First-principles data

At the hybrid DFT (HSE06) level, ScIn2GaN4 (R3m) shows a calculated widest gap near the Fermi level of 2.418 eV and a calculated gap between filled and empty levels of 2.418 eV.

According to r²SCAN+D3(BJ), In4SSe3 (P6_3mc, hexagonal) has a calculated widest gap near the Fermi level of 0.928 eV and a calculated gap between filled and empty levels of 0.928 eV.

According to hybrid DFT (HSE06), a neutral indium vacancy (next to 1 N) in In5NP4 (I-4, tetragonal) (supercell size: 30 atoms) has a calculated widest gap near the Fermi level of 0.438 eV, a calculated gap between filled and empty levels of 0.102 eV, a net spin moment of the cell of 1 μB and a largest spin moment on one atom of 0.104 μB.

At the hybrid DFT (HSE06) level, W3Se2Te4 (P3m1) shows a calculated widest gap near the Fermi level of 0.598 eV and a calculated gap between filled and empty levels of 0.598 eV.

At the N12-SX level, a platinum atom occupying a germanium lattice site (6-fold site) in Ge3N4 (I4_1/amd, tetragonal) (1 in every 12 substituted) shows a calculated widest gap near the Fermi level of 3.257 eV and a calculated gap between filled and empty levels of 3.257 eV.

At the DFT-PBEsol level, a silicon atom occupying a bismuth lattice site in BiMg2O6P (Cmcm, orthorhombic) (1 in every 4 substituted) (remark: doubtful) shows a calculated widest gap near the Fermi level of 2.129 eV.

At the CAM-B3LYP level, a sodium atom occupying a barium lattice site (site 1 of 2) in Ba2I6KTl (R3, rhombohedral) (1 in every 8 substituted) shows a calculated widest gap near the Fermi level of 4.204 eV, a calculated gap between filled and empty levels of 3.085 eV, a net spin moment of the cell of 1 μB and a largest spin moment on one atom of 0.261 μB.

At the DD-RSH-CAM level, a neutral yttrium vacancy (site 1 of 2) in MoO8SiY2 (C2, monoclinic) (supercell size: 24 atoms) (remark: doubtful: the result may have an error that comes from the set-up or the analysis) shows a calculated widest gap near the Fermi level of 2.275 eV.

At the DFT (r2SCAN) level, Li2CrO4 (R-3) shows a calculated widest gap near the Fermi level of 3.220 eV and a calculated gap between filled and empty levels of 3.220 eV.

At the SCAN0 level, AlGa5Sb6 (Pmm2, orthorhombic) shows a calculated widest gap near the Fermi level of 1.591 eV and a calculated gap between filled and empty levels of 1.591 eV.

In experiments on MoO3 (orthorhombic alpha-MoO3, Pnma), the band gap is 3.2 eV. According to hybrid DFT (HSE06), MoO3-II (P21/m) has a calculated widest gap near the Fermi level of 3.306 eV and a calculated gap between filled and empty levels of 3.306 eV.

According to hybrid DFT (HSE06), a neutral Al-on-As antisite in InAl4AsSb4 (R3m) (70-atom cell) (remark: doubtful: the k-mesh, or the interpolation on it, may be too coarse) has a calculated widest gap near the Fermi level of 0.245 eV and a net spin moment of the cell of 2 μB.

At the r²SCAN+rVV10 level, a gold atom occupying a tantalum lattice site in cubic double perovskite AlO6Sr2Ta (1 in every 4 substituted) shows a calculated widest gap near the Fermi level of 2.051 eV and a calculated gap between filled and empty levels of 2.051 eV.

According to PBEsol+U, AgCuInGaSe4 (I-4) has a calculated widest gap near the Fermi level of 0.203 eV and a calculated gap between filled and empty levels of 0.203 eV.

According to DFT (LDA), a gold atom occupying a magnesium lattice site in Cd3Mg2STe4 (Cm, monoclinic) (1 in every 6 substituted) has a calculated widest gap near the Fermi level of 0.524 eV and a calculated gap between filled and empty levels of 0.000 eV.

At the hybrid DFT (HSE06) level, InMg2N4Sb (Pmn2_1, orthorhombic) shows a calculated widest gap near the Fermi level of 2.289 eV and a calculated gap between filled and empty levels of 2.289 eV.